Calculated properties

Compound	Space group	Case	observed	Theory	Remark	Result
monoclinic Ag$_{2}$CO$_{3}$	-	biaxial ε$_{∥}$ = +1.5%, (010) plane	unstrained Ag2CO3 (P21/m): volume = 12.57 Å³/atom (diffraction)	PBEsol	-	atomic volume 12.6 Å3/atom
intermetallic RhCu$_{2}$	P$\bar{3}$m1, trigonal	-	-	optB88-vdW	-	mean density of states in a window of roughly ±0.2 eV centred on E$_{F}$ 0.875 states/eV per atom; ⟨v$_{F}$⟩ 3.593 10⁵ m/s; isotropically averaged Drude plasma energy 6.575 eV; Drude ħω_p (ab-plane component) 6.824 eV; Drude plasma energy ħω_p along the c axis 6.046 eV; ρ$_{0λ}$ averaged over transport directions 7.163 10⁻¹⁶ Ω m²
Li2Ca2BrCl5	P1	-	-	DD-PBE0	-	calculated band gap E$_{g}$ 8.21 eV
potassium lutetium selenide KLuSe$_{2}$	P$\bar{3}$m1, trigonal	biaxial ε$_{∥}$ = -1%, (10$\bar{1}$0) plane	-	r2SCAN	-	ε(0) 11.2
cadmium zinc selenide Cd$_{2}$ZnSe$_{3}$	P3m1, trigonal	-	Cd2ZnSe3 (alloy, P63mc): band gap = 1.99 eV (295 K, photoluminescence)	HSE06	-	calculated band gap E$_{g}$ 1.62 eV
intermetallic NiCu$_{2}$In	P4/mmm, tetragonal	-	-	r2SCAN	-	unit cell dimension a 3.707 angstrom; c lattice constant 3.900 angstrom; crystal density 9.316 g/cc; average nearest-neighbor distance ⟨d$_{NN}$⟩ 2.621 angstrom
gamma′-TiCo$_{3}$	-	biaxial ε$_{∥}$ = +1.5%, (001) plane	-	MACE-MPA-0 (machine-learned potential)	-	wavenumber of the lowest-lying optical phonon at the Brillouin zone centre (negative if imaginary) 151.0 cm-1
magnesium gallium nitride Mg$_{3}$GaN$_{3}$	P4/mmm, tetragonal	-	-	SevenNet-0 (machine-learned potential)	-	stiffness matrix element C44 21.92 GPa; Hill-averaged Poisson ratio 0.320; aggregate compressional wave velocity V$_{P}$ 6.997 km s⁻¹; shear sound speed (polycrystalline) 3.601 km s⁻¹; Debye temperature from elastic constants 525.4 K
KLiAgVTe$_{4}$	I$\bar{4}$, tetragonal	cell parameters taken from KNaLiVTe$_{4}$	-	HSE06	-	calculated lowest direct band-gap energy E$_{dir}$ 0.536 eV
Hf4AuGaN2	P-6m2	-	-	HSE06	-	calculated band gap E$_{g}$ 0.00 eV
ordered Cd$_{0.5}$Hg$_{0.5}$Se$_{0.5}$Te$_{0.5}$	Pm, monoclinic	[001] axis strained uniaxially by +1.6%	-	Stillinger-Weber (force field)	-	atomic volume 31.0 Å3/atom
intermetallic TiWZn$_{4}$	P4/mmm, tetragonal	-	-	HSE06	-	calculated band gap E$_{g}$ 0.00 eV
potassium bromide KBr$_{2}$	C2/m, monoclinic	biaxial ε$_{∥}$ = +1.5%, (100) plane	-	PBEsol	-	atomic volume 40.9 Å3/atom
Pb$_{4}$SnSe$_{3}$Te$_{2}$	R3m, rhombohedral	-	-	r2SCAN	-	calculated band gap E$_{g}$ 0.55 eV
intermetallic MgAg$_{2}$Al$_{2}$	C2/m, monoclinic	+3.6% biaxial strain parallel to (001), zero out-of-plane strain	-	r2SCAN	-	wavenumber of the lowest-lying optical phonon at the Brillouin zone centre (negative if imaginary) 59.58 cm-1
intermetallic IrAl$_{5}$	Pmmm, orthorhombic	biaxial ε$_{∥}$ = +1.6%, (010) plane	-	MS2	-	calculated band gap E$_{g}$ 0.00 eV
thallium bismuth chloride TlBiCl$_{6}$	P312, trigonal	-	-	rVV10	-	ΔH$_{f}$ -0.99 eV/atom
fergusonite YNbO$_{4}$	-	-	-	HSE06+BSE	-	binding energy of the lowest Q = 0 exciton 0.879 eV; lowest bright exciton energy 4.853 eV; refractive index at 589 nm including excitonic effects 2.214
bismuth scandium selenide BiSc$_{3}$Se$_{6}$	Pm, monoclinic	-	-	r²SCAN+D3(BJ)	-	⟨d$_{NN}$⟩ (Sc site, 6-fold coordination) 2.734 angstrom
Ti3Cu4	I4/mmm	+2% biaxial strain in the (001) plane, other dimensions held	-	EAM (force field)	doubtful: it relaxed to a cell whose proportions differ from the given one's by over 8%	wavenumber of the lowest-lying optical phonon at the Brillouin zone centre (negative if imaginary) 93.03 cm-1
molybdenum nitride Mo$_{4}$N$_{3}$	I4/mmm, tetragonal	-	-	r2SCAN	-	crystal density 9.221 g/cc; average nearest-neighbor distance ⟨d$_{NN}$⟩ 2.122 angstrom; unit cell dimension a 4.261 angstrom; c lattice constant 8.447 angstrom; Mo-site bond distance averaged over the first neighbor shell 2.146 angstrom
HfZrN$_{2}$O	I4mm, tetragonal	-	-	optB88-vdW+U	doubtful	electron band mass 0.36 m₀
quartz (SiO$_{2}$)	P3$_{2}$21, trigonal	biaxial ε$_{∥}$ = +2%, (0001) plane	unstrained SiO2 (P3221): highest zone-centre phonon = 1157 cm⁻¹ (1.5 K, infrared reflectivity fit)	PBEsol	without LO-TO splitting	top zone-centre optical mode 1140 cm-1
HfNi	P4/nmm	-	-	MACE-MPA-0 (machine-learned potential)	-	atomic volume 16.3 Å3/atom